DFT results

rhombohedral perovskite potassium niobate
functional: ωB97X
atomic volume: 13 Å3/atom
experiment: KNbO3 (P4mm): volume = 12.98 Å³/atom (diffraction)

NbRh2Hg (I4/mmm)
functional: HSE12
atomic volume: 16 Å3/atom